First-principles data

Calculations on SrPdPtIn5 in #44 with DFT (r2SCAN) yield a shear modulus of 31.0 GPa, a Young's modulus E of 80.8 GPa, a Poisson's ratio (μ) of 0.30, a volumetric mass density of 8.46 g/cc, a hydrostatic bulk modulus of 67.8 GPa and a universal anisotropy index A^U of 0.16. Calculations on K2MoO4 in #12 with DFT (r2SCAN) yield a shear modulus of 10.7 GPa, a Young's modulus E of 28.9 GPa, a Poisson's ratio (μ) of 0.35, a volumetric mass density of 3.12 g/cc, a hydrostatic bulk modulus of 31.9 GPa and a universal anisotropy index A^U of 2.6. When it is measured, the density is 3.105 g/cm³ (monoclinic, X-ray powder diffraction). With DFT (r2SCAN), we obtain for Na2C2O4N8·3H2O in C2 a shear modulus of 9.4 GPa, a Young's modulus E of 25.0 GPa, a Poisson's ratio (μ) of 0.33, a volumetric mass density of 1.93 g/cc, a hydrostatic bulk modulus of 21.8 GPa and a universal anisotropy index A^U of 3.4. Calculations on orthorhombic SnSe in #62 with r2SCAN+rVV10 yield a shear modulus of 19.5 GPa, a Young's modulus E of 48.3 GPa, a Poisson's ratio (μ) of 0.24, a volumetric mass density of 6.04 g/cc, a hydrostatic bulk modulus of 28.8 GPa and a universal anisotropy index A^U of 1.7. In experiments on SnSe (Pnma), the shear modulus is 9.7 GPa (ultrasonic pulse echo), the Young's modulus is 26.4 GPa (ultrasonic pulse echo), the Poisson's ratio is 0.22 (α), the density is 6.18 g/cm³ (orthorhombic) and the bulk modulus is 31.1 GPa (alpha-SnSe, GeS type, orthorhombic Pnma, synchrotron powder XRD in DAC).